Simulation summary

PBEsol+D3 run on Rb4KNaAu2O2 in P4/mmm, -1.5% biaxial strain in the (001) plane finished: cell volume per atom = 27 Å^3/atom
PBEsol run on MgCdHF3 in Cmcm, +1% biaxial strain in the (001) plane finished: cell volume per atom = 13 Å^3/atom
PET-MAD-S 1.6 (machine-learned potential) run on InAlO3 in P63/mmc, +0.5% biaxial strain in the (0001) plane finished: cell volume per atom = 11 Å^3/atom
rev-vdW-DF2 run on 2H graphite (carbon), -2.4% biaxial strain in the (0001) plane finished: cell volume per atom = 8 Å^3/atom; vs measured: unstrained C (P63/mmc): volume = 8.82 Å³/atom (diffraction)